MgVRh2 in No. 225
functional: PET-OMat-S (machine-learned potential)
volume per atom: 14 Å³ per atom

Pb2CdSnSe2S2 in No. 6, +1.6% isotropic strain within the (100) plane
functional: DFT-r2SCAN
volume per atom: 26 Å³ per atom

Ti3V3MoCo in Fmmm
functional: MACE-MPA-0 (machine-learned potential)
volume per atom: 14 Å³ per atom

K2CuC2O6 in No. 43, at 9 GPa
functional: r2SCAN+D3(BJ)
volume per atom: 11 Å³ per atom
experiment: K2CuC2O6 (Fdd2) at ambient pressure: volume = 14.11 Å³/atom (diffraction)

Sr4PBiS in No. 107, at 1 GPa
functional: DFT-r2SCAN
volume per atom: 35 Å³ per atom

ZrTaCSn in P3m1
functional: OFR2
volume per atom: 17 Å³ per atom

Hf2VNi3 in No. 166
functional: DFT (LDA)
volume per atom: 13 Å³ per atom

η2-AlCu in No. 12, +0.75% isotropic strain within the (001) plane
functional: PET-OMat-S (machine-learned potential)
volume per atom: 14 Å³ per atom
experiment: unstrained AlCu (C2/m): volume = 14.03 Å³/atom (diffraction)

PtN2 in No. 205, -1% isotropic strain within the (111) plane
functional: PET-MAD-S 1.6 (machine-learned potential)
volume per atom: 9 Å³ per atom

LaYCu2O4 in P-3m1
functional: WC
volume per atom: 17 Å³ per atom

EuPd5 in P6/mmm
functional: DFT-PBEsol
volume per atom: 18 Å³ per atom

LaCeCu2Sn2 in No. 187
functional: MACE-MPA-0 (machine-learned potential)
volume per atom: 24 Å³ per atom

triclinic BiNbO4, +1% isotropic strain within the (010) plane
functional: DFT-PBEsol
volume per atom: 14 Å³ per atom
experiment: unstrained BiNbO4 (P-1): volume = 13.55 Å³/atom (diffraction)

Si3C2Sn in P3m1
functional: BEEF-vdW
volume per atom: 16 Å³ per atom

MoTi3NiSi7 in No. 25
functional: DFT-PBEsol
volume per atom: 15 Å³ per atom

C10H10Cl2HgN6O2 in No. 2, at 4.5 GPa
functional: r2SCAN+rVV10
volume per atom: 9 Å³ per atom
experiment: C10H10Cl2HgN6O2 (P-1) at ambient pressure: volume = 11.54 Å³/atom (298 K, diffraction)

Ti5CrMn6 in No. 71
functional: DFT-r2SCAN
volume per atom: 13 Å³ per atom

Sr4Hg5La in No. 123
functional: MACE-MPA-0 (machine-learned potential)
volume per atom: 32 Å³ per atom

TaTi5C4 in No. 156
functional: DFT-HSE06
volume per atom: 12 Å³ per atom

ZnTa2O6 in No. 5
functional: DFT-r2SCAN
volume per atom: 12 Å³ per atom
experiment: ZnTa2O6 (Pbcn): volume = 11.32 Å³/atom (diffraction)

InAl5P2As4 in No. 156
functional: DFT-r2SCAN
volume per atom: 23 Å³ per atom

C20H28O4 in No. 2
functional: rVV10
remark: doubtful: the cell isn't fully relaxed
volume per atom: 8 Å³ per atom

Be5Fe in No. 216
functional: DFT-PBEsol
volume per atom: 8 Å³ per atom

monoclinic BaBiO3 in No. 12
functional: HISS
volume per atom: 16 Å³ per atom
experiment: volume = 16.35 Å³/atom (diffraction)

Ba3CaHf2S8 in No. 164
functional: SevenNet-l3i5 (machine-learned potential)
volume per atom: 30 Å³ per atom

Ti10Mn8FeRu in I4/mmm
functional: DFT-r2SCAN
remark: doubtful
volume per atom: 14 Å³ per atom

CaAu2Sn7 in I4/mmm
functional: HSE12
volume per atom: 26 Å³ per atom

Co6TiSi4 in No. 187
functional: DFT-r2SCAN
volume per atom: 11 Å³ per atom

Fe5CoNi in Cm, -3% biaxial strain in the (100) plane
functional: PET-OMat-S (machine-learned potential)
volume per atom: 11 Å³ per atom

InGa3N2As2 in No. 160, at 4 GPa
functional: DFT-PBEsol
remark: doubtful: the cell's symmetry or starting geometry may have kept it from a lower structure
volume per atom: 17 Å³ per atom

C5FeO5 in No. 15
functional: r2SCAN+D3(BJ)
volume per atom: 15 Å³ per atom
experiment: volume = 16.01 Å³/atom (diffraction)

CsRbHgTe in No. 216
functional: PET-OMAD-S (machine-learned potential)
volume per atom: 40 Å³ per atom